Calculated properties

When Na₂RbP in Fm3̄m is calculated with r2SCAN, the conduction-band effective mass is 0.16 mₑ.
We ran HISS on ZnIrSr₂ in Cm and found that its electronic density of states near the Fermi level (within about 0.4 eV) is 0.497 states/eV per atom.
We ran r2SCAN on Mg2ZnCo2O5 in Imm2 and found that its mass density is 4.384 g/cm³, its average nearest-neighbor distance is 1.965 Å, its a-axis lattice constant is 3.223 Å, its unit-cell edge length b is 16.08 Å, its cell parameter along the c axis is 4.559 Å and its avg. NN distance at the Co site (4 neighbors) is 1.979 Å.
When PtGdMgGe₂ in I4̄m2 is calculated with PBEsol, the lowest zone-center optical phonon frequency (negative if imaginary) is 77.59 1/cm.
When zinc-blende SiGe in F-43m (at 1.5 GPa) is calculated with r2SCAN, the Hill-averaged Poisson ratio is 0.212, the longitudinal sound velocity vl (polycrystalline) is 6.689 km s⁻¹, the polycrystalline shear wave velocity is 4.045 km s⁻¹ and the θD^el is 483.0 K.
We ran LDA on NiZr₃O in Cmcm (+1.5% biaxial strain in the (010) plane) and found that its electronic density of states near the Fermi level (within about 0.2 eV) is 0.695 states/eV per atom.
We ran r2SCAN on vacancy-ordered double perovskite SnRb₂Br₆ in Fm3̄m and found that its a-axis lattice constant is 10.75 Å, its mass density is 4.109 g/cm³, its average nearest-neighbor distance is 2.884 Å, its shortest bond length from Br to its first coordination sphere is 2.622 Å and its longest Br–neighbour distance in the first coordination sphere is 2.622 Å. When it is measured, a = 10.6 Å (J1_1 (K2PtCl6 type), diffraction).
We ran HSE06 on GaNaFr₂Cl₃F₃ in Fmm2 (remark: doubtful: it includes the strain energy of another functional's geometry) and found that its Fr₂NaGaF₆–Fr₂NaGaCl₆ mixing energy (Fm3̄m endmembers as reference) is 41.53 meV per atom.
We ran r2SCAN on Sn₄SiGe₅ in R3m (at 1 GPa) (remark: without LO-TO splitting) and found that its highest optical phonon frequency at Γ is 372 1/cm.
When Si5C in Imm2 (at 6 GPa) is calculated with r2SCAN, the calculated band-gap energy is 0.0 eV.
When PbAl4Sb4S in R3m (on the lattice of CdAl4Sb4S) is calculated with r2SCAN (remark: without LO-TO splitting), the highest optical phonon frequency at Γ is 459 1/cm.
We ran PET-OMat-S (machine-learned potential) on LiGeP in R3m and found that its average volume per atom is 19 Å³/atom.
When ZrHfS₂Se₂ in Cm (+1% uniaxial strain along [010]) is calculated with HSE06+D3, the a-axis lattice constant is 13.87 Å, the unit-cell edge length b is 3.735 Å, the cell parameter along the c axis is 6.386 Å, the mass density is 5.547 g/cm³, the average nearest-neighbor distance is 2.579 Å and the shortest bond length from S to its first coordination sphere is 2.525 Å.
When RbKCs₂S₂ in P4̄m2 is calculated with HSE03+SOC (remark: without LO-TO splitting), the highest optical phonon frequency at Γ is 176 1/cm.
When Hg₄MgS₅ in I4̄m2 is calculated with PBEsol, the lowest zone-center optical phonon frequency (negative if imaginary) is 23.87 1/cm, the average lattice thermal conductivity at 300 K is 1.464 W/m·K, the κL perpendicular to c at 300 K is 1.696 W/m·K and the orientation-averaged phonon thermal conductivity at 300 K for isotopically pure material is 1.477 W/m·K.
When LiNa₃O₂ in P4̄m2 is calculated with HSE06, the average volume per atom is 13 Å³/atom.
When Sn2GePb7 in R3m is calculated with LDA, the formation enthalpy is 0.3 eV atom⁻¹.
We ran HSE06 on Na₂RbCs₃P₂ in P3m1 (remark: doubtful: it relaxed to a cell whose proportions differ from the given one's by over 8%) and found that its calculated band-gap energy is 0.7 eV.
When SnAlRe in I4mm is calculated with r2SCAN, the mass density is 11.22 g/cm³, the average nearest-neighbor distance is 2.713 Å, the a-axis lattice constant is 3.374 Å, the cell parameter along the c axis is 8.633 Å and the avg. NN distance at the Sn site (10 neighbors) is 2.825 Å.
We ran rVV10 on β-oxalic acid (C₂H₂O₄) (at 4 GPa) and found that its average volume per atom is 8 Å³/atom. In the lab, C2H2O4 (P21/c) at ambient pressure shows a volume of 9.70 Å³/atom (228 K, diffraction).
We ran PBEsol on Sn₃Ge₅ in Cm and found that its formation enthalpy is 0.1 eV atom⁻¹.
When Hg₇S₄Se₃ in R3m is calculated with Stillinger-Weber (force field) (remark: without LO-TO splitting), the highest optical phonon frequency at Γ is 343 1/cm.
We ran r2SCAN on Ga₂Ru₃Mn in P3̄m1 and found that its mass density is 10.30 g/cm³, its average nearest-neighbor distance is 2.570 Å, its a-axis lattice constant is 4.227 Å, its cell parameter along the c axis is 5.184 Å and its avg. NN distance at the Ru site (14 neighbors) is 2.761 Å.
We ran r2SCAN on zinc blende GeC and found that its G_VRH is 161.5 GPa, its Hill-averaged Young's modulus is 377.4 GPa, its C11 is 343.5 GPa, its C12 is 112.7 GPa, its C44 is 202.4 GPa and its maximum zone-centre vibrational frequency of the computational cell is 760.8 1/cm.